Computed values

vdW-DF-cx predicts that an ultrathin sheet of beta-zirconium chloronitride (1-layer slab) has an electron affinity of 4.88 eV.
DFT-PBEsol gives a neutral In self-interstitial in wurtzite indium(III) nitride (space group P6_3mc) (cell size N_atoms = 36) a largest shift of a host atom of 1.011 Å.
DFT-PBEsol gives TiMoC (space group I-4m2) a formation energy of -0.45 eV per atom.
DFT-PBEsol gives a (100)-cut slab of Ag3Sn (t ≈ 7 Å, outermost Ag atoms replaced with Pd) a mean distance to the nearest neighbour of 2.765 Å, a height between the outermost atoms of 4.851 Å and a distance from a replaced site to the nearest atom of the rest of the film of 2.719 Å.
DFT-PBEsol predicts that KSbS2 (space group C2/c) has a lattice constant a of 8.727 Å, a lattice constant b of 9.000 Å, a lattice constant c of 6.859 Å, a density of 3.260 g/cm³, a mean distance to the nearest neighbour of 2.625 Å and a β of the conventional cell of 121.7 °. As measured, it has a = 8.75, b = 8.98, c = 6.84 Å (on the paper's own axes) and a density of 3.26 g/cm³ (monoclinic, X-ray density).
PBE+D3(BJ) predicts that Se5S (space group C2) has a lattice constant a of 12.16 Å, a lattice constant b of 4.148 Å and a lattice constant c of 6.991 Å.
DFT-PBEsol predicts that substitutional Cl on the B site in hexagonal hafnium diboride (1/16 substitution) has a substitution energy of 8.23 eV.
DFT (r2SCAN) gives rutile SnO2 (space group P42/mnm) a volume of 12.1 Å³ per atom. Experimentally, SnO2 (P42/mnm) has a volume of 11.91 Å³/atom (diffraction).
DFT-PBE predicts that a neutral vacancy on the Pt sublattice (site 2 of 2) in BaSrPt2Sb6 (space group C2) (cell size N_atoms = 30) has a mean outward shift of the defect site's first shell of neighbours of 0.060 Å and a largest shift of a host atom of 0.206 Å.
DFT (LDA) predicts that a sheet of TiSSe (space group P3m1) (1 layer) has a formation energy of -1.31 eV per atom.
DFT-PBE gives the (10-10) surface plane of wurtzite aluminium nitride (space group P6_3mc) (5.4 Å thick) an ionization energy of 5.65 eV. When AlN (P63mc) is measured, the ionisation energy is 9.5 eV (air-exposed epitaxial film, unchanged after sputter and anneal, synchrotron ARUPS).
DFT-PBE gives Ga substituting for Si in PbSiGe2 (space group R3m) (1 in 7) a density of states within about 0.4 eV of the Fermi level of 0.159 states/eV per atom.
hybrid DFT (HSE06) gives alpha-VSO5 (space group P4/n) a computed gap between filled and empty levels of 3.247 eV and a largest spin moment on one atom of 1.074 μB.
DFT-PBEsol predicts that alpha-quartz germanium oxide has a computed widest gap near the Fermi level of 3.337 eV and a computed gap between filled and empty levels of 3.337 eV. Experimentally, it has a band gap of 6.6 eV (hexagonal, quartz type).
rev-vdW-DF2 predicts that an ultrathin sheet of WMoO6 (space group Pmn2_1) (1-layer slab) (remark: doubtful) has an ionization energy of 9.00 eV.
HSE06@PBE predicts that BaSiN2 (space group Cmce) has a computed band gap of 4.17 eV. Experimentally, BaSiN2 (Cmce) has an optical gap of 4.1 eV (roughly, at an unstated temperature).
HSE06@PBE predicts that brucite-type CdH2O2 has a computed widest gap near the Fermi level of 3.321 eV and a computed gap between filled and empty levels of 3.321 eV. In experiments on CdH2O2 (P-3m1), the band gap is 4.45 eV (nanostructure, 40 nm, optical absorption).
rVV10 gives a neutral Se-on-Pd antisite (site 1 of 2) in PdSeS (space group P2_1/c) (cell size N_atoms = 24) a computed gap between filled and empty levels of 0.000 eV.
SevenNet-l3i5 (machine-learned potential) predicts that a neutral Sb self-interstitial in In3AsSb2 (space group I-4m2) (30-atom supercell, elemental reference states) has a formation energy of 1.81 eV.
DFT-PBEsol gives LiSbTe2 (space group P-3m1) a lowest optical phonon at the zone centre (negative if imaginary) of 73.50 cm⁻¹.
rVV10 gives substitutional Sb on the Sn site (site 1 of 2) in Sn2Si3Ge5 (space group Cm) (1/6 substitution) (remark: doubtful: it includes the strain energy of another functional's geometry) a substitution energy of 0.16 eV.
PBE+D3(BJ) predicts that substitutional Fe on the vanadium site in MoVS4 (space group P-6m2) (1/4 substitution) has a substitution energy of 1.00 eV.
MACE-MPA-0+D3(BJ) (machine-learned potential) gives Ge2SnSiO8 (space group Pm) a shear modulus (Hill average) of 131.0 GPa, a Young's modulus (Hill average) of 328.8 GPa, a highest zone-centre vibration of the computed cell of 841.5 cm⁻¹ and an energy of mixing from GeSiO4 and GeSnO4 in the Pmn21 structure of 33.53 meV/atom.
DFT (r2SCAN) gives Zr2TaC3 (space group P-3m1) a formation energy of -0.99 eV per atom.